Crystal	Space group	System	Method	Result	experiment
Rb3Bi3Te2SSe3	Cm	-	DFT-PBEsol	V/N 32.9 A^3/atom	-
AuCa2O2Br	R-3m	(0001) biaxial strain, ε = -3%	DFT-HSE06	calculated band gap 3.93 eV	-
L12 Pt3Co	-	-	DFT-HSE06	net spin moment 0.86 μB/atom	saturation moment per atom = 0.7 μB
oxovanadium(V) phosphate	P4/nmm	-	GW (G0W0@HSE06)	calculated band gap 4.10 eV	-
Hg5S4Se	Imm2	-	Stillinger-Weber (force field)	lowest zone-center optical phonon frequency (negative if imaginary) 43.26 cm-1	-
ZrTe	P-6m2	-	DFT (LDA)	electronic density of states near the Fermi level (within about 0.2 eV) 0.140 states/eV per atom	-
MnSrGe	P4/nmm	+2% axial strain in the [001] direction	DFT-PBEsol	V/N 24.1 A^3/atom	unstrained MnSrGe (P4/nmm): volume = 24.26 Å³/atom (diffraction)
NbSc3O	Pm-3m	-	DFT-HSE06	electronic density of states near the Fermi level (within about 0.4 eV) 0.803 states/eV per atom	-